hybrid DFT (HSE06) gives La2FeZnO6 (lanthanum iron zinc oxide) (space group R-3, #148) (remark: doubtful: the run may have ended in a false, metastable or unconverged electronic or spin state) a magnetic moment of 0.20 Bohr magnetons per atom.

DFT (r2SCAN) gives Cu2ZnVS4 (copper zinc vanadium sulfide) (space group I-4, #82) (on the lattice of Cu2ZnSnS4) a magnetic moment of 0.12 Bohr magnetons per atom.

OFR2 gives UCo2Ge2 (uranium cobalt germanide) (space group I4/mmm, #139) (+2.4% biaxial strain in the (001) plane, other dimensions held) (remark: doubtful: the run may have ended in a false, metastable or unconverged electronic or spin state) a magnetic moment of 0.07 Bohr magnetons per atom.

TASK gives Zr2Pr2O5S2 (space group I4/mmm, #139) (at 5 GPa) a magnetic moment of 0.36 Bohr magnetons per atom.

BEEF-vdW predicts that LuV2O6 (lutetium vanadium oxide) (space group C2/m, #12) has a magnetic moment of 0.11 Bohr magnetons per atom.

hybrid DFT (HSE06) gives Y3Fe2Au (space group P4/mmm) (on the lattice of Y3Ru2Au) a magnetic moment of 0.88 Bohr magnetons per atom.

OFR2 predicts that UFeS3 (uranium iron sulfide) (space group Cmcm, #63) (+0.8% uniaxial strain along [001]) has a magnetic moment of 0.40 Bohr magnetons per atom.

DFT (r2SCAN) gives intermetallic EuZnIn (space group Imm2, #44) (-0.8% biaxial strain in the (001) plane) a magnetic moment of 2.38 Bohr magnetons per atom. In experiments on unstrained EuZnIn (alloy, Imma), the saturation moment per atom is 2.333 μB (in a saturating field, 5 K, magnetisation).

PBEsol+SOC predicts that Mn2AlB2 MAB phase (space group Cmmm) (+2.4% biaxial strain in the (100) plane) has a magnetic moment of 0.19 Bohr magnetons per atom.

DFT (PBEsol) gives MgCoZn4O6 (space group P3) a magnetic moment of 0.25 Bohr magnetons per atom.

DFT (r2SCAN) predicts that VSi2 (vanadium disilicide) (space group Fm-3m, #225) has a magnetic moment of 0.75 Bohr magnetons per atom.

DFT (PBEsol) gives CrGaF6 (chromium gallium fluoride) (space group P-3, #147) a magnetic moment of 0.38 Bohr magnetons per atom.